Benchmark for RbMnF4·H2O (C2/c)

Volume. Calculations give 12.69 Å³/atom with r2SCAN+U. Experiment gives 12.57 Å³/atom (diffraction) and 12.56 Å³/atom (diffraction).